Computed values

Formula & Symmetry & Case & measured & Functional & Remark & Result \\
\hline
NbSc2KO6 & No. 146 & - & - & TASK & - & calculated smallest direct gap 4.609 eV \\
TiMo3Se5Te3 & Cm & +1.5% biaxial strain in the (100) plane & - & rev-vdW-DF2 & - & density of states within about 0.4 eV of the Fermi level 0.407 states/eV per atom; energy relative to the unstrained cell 4.421 meV/atom; mean in-plane stress, positive in tension 2.102 GPa \\
In5AlP2As4 & P4mm & +2% uniaxial strain along [110], other dimensions held & - & DFT-HSE06 & - & density of states within about 0.4 eV of the Fermi level 0.357 states/eV per atom \\
CdAsI & No. 11 & (001)-plane biaxial strain: +3% & - & rVV10 & - & longest distance from Cd to its first shell of neighbours 2.857 Å; strain normal to the (001) plane -3.728 % \\
Pd2Co7 & No. 189 & - & - & DFT (LDA) & doubtful: it includes the strain energy of another functional's geometry & energy of formation 0.16 eV per atom \\
FeRuSrO6 & No. 163 & - & - & DFT-r2SCAN & - & volume 13.1 Å³ per atom \\
Rh6Ru2Cr & No. 12 & - & - & DFT-r2SCAN & - & density of states within about 0.2 eV of the Fermi level 1.060 states/eV per atom \\
CdPbSTe & No. 160 & - & - & N12-SX & - & calculated smallest direct gap 1.136 eV \\
VAg3S3Te & No. 160 & - & - & DFT-PBEsol & without LO-TO splitting & top optical phonon 400 cm⁻¹ \\
2H delafossite AlCuO2 & - & - & volume = 9.99 Å³/atom (diffraction) & rigid-ion Morse (force field) & - & volume 9.8 Å³ per atom \\
B-Ta2O5 & C2/c & -4.5% uniaxial strain along [100], other dimensions held & - & DFT-r2SCAN & - & mean electron mass 1.25 electron masses \\
chalcopyrite AgInS2 & I-42d & - & band gap = 1.9 eV (chalcopyrite, 298 K, low-temperature form) & MN12-SX & - & calculated smallest direct gap 1.236 eV \\
V2LaO6 & No. 12 & - & - & DFT-PBEsol & - & energy of formation -2.71 eV per atom \\
coesite (SiO2) & C2/c & -2.4% uniaxial strain along [001] & unstrained SiO2 (C2/c): volume = 11.39 Å³/atom (diffraction) & BKS (force field) & - & volume 11.4 Å³ per atom \\
AlFeLa2O6 & No. 123 & - & - & DFT-HSE06 & - & net moment 0.50 μB per atom \\
Bi2In & No. 191 & - & - & DFT-r2SCAN & - & volume 31.3 Å³ per atom \\
PbSe & No. 221 & under 4 GPa pressure & PbSe (cubic, Fm-3m) at ambient pressure: density = 8.15 g/cm³ & DFT-r2SCAN & - & lattice constant a 3.684 Å; density 9.501 g/cm³; mean distance to the nearest neighbour 3.191 Å; shortest distance from Pb to its first shell of neighbours 3.191 Å; longest distance from Pb to its first shell of neighbours 3.191 Å; change in volume -6.265 % \\
MoSi2-type AlCr2 & - & under 2 GPa pressure & AlCr2 (I4/mmm) at ambient pressure: a = 3.004, c = 8.646 Å (298 K), density = 5.633 g/cm³ (X-ray) & DFT-r2SCAN & - & lattice constant a 2.921 Å; lattice constant c 8.601 Å; density 5.928 g/cm³; mean distance to the nearest neighbour 2.436 Å; shortest distance from Cr to its first shell of neighbours 2.351 Å; longest distance from Cr to its first shell of neighbours 2.351 Å \\
HfPt2Se6 & C2/m & - & - & rev-vdW-DF2 & - & volume 22.7 Å³ per atom \\
C4H4N8 & P21/c & - & - & rVV10 & without LO-TO splitting & top optical phonon 3220 cm⁻¹ \\
C4H4O2 & No. 4 & under 1 GPa pressure & - & r2SCAN+D3(BJ) & doubtful: two programs disagree under rVV10 & hole mass (harmonic mean over directions) 2.888 m_e \\
GaNiPdHf & No. 216 & - & - & DFT-PBEsol & - & lowest optical phonon at the zone centre (negative if imaginary) 95.31 cm⁻¹ \\
Ge2N2O & No. 44 & - & - & PBEsol+D3(BJ) & - & hole mass (harmonic mean over directions) 1.349 m_e \\
TaHfSi2C4 & No. 156 & - & - & DFT-HSE06 & - & calculated band gap 0.00 eV \\
ordered Ga0.5Al0.5N & No. 156 & P3m1 site ordering, fraction of unlike pairs = 12% & - & PET-OMAD-S (machine-learned potential) & - & volume 10.9 Å³ per atom \\
perovskite KZnF3 & Pm-3m & +1.2% biaxial strain in the (110) plane & unstrained KZnF3 (perovskite, Pm-3m): density = 4.02 g/cm³ & DFT-PBEsol & - & density 3.959 g/cm³; mean distance to the nearest neighbour 2.197 Å; shortest distance from K to its first shell of neighbours 2.840 Å; longest distance from K to its first shell of neighbours 2.904 Å; strain normal to the (110) plane -1.046 % \\
KH2PO3Te & No. 8 & - & - & DFT-PBEsol & - & bulk modulus 20 GPa \\
Ru3WNbV & No. 99 & constrained to the TaNbWRu3 lattice & - & DFT-r2SCAN & - & density of states within about 0.2 eV of the Fermi level 0.819 states/eV per atom \\
PbSnSeTe & No. 119 & - & - & MACE-MPA-0 (machine-learned potential) & - & volume 31.7 Å³ per atom \\
Y3Pd & Cmcm & at 6 GPa & - & PET-MAD-S 1.6 (machine-learned potential) & - & volume 25.2 Å³ per atom \\
Si6C5Sn & No. 156 & under 1 GPa pressure & - & rev-vdW-DF2 & - & volume 12.7 Å³ per atom \\
CaSb2O4 & I4/mmm & on the lattice of CaIn2O4 & - & DSH & - & calculated smallest direct gap 2.850 eV \\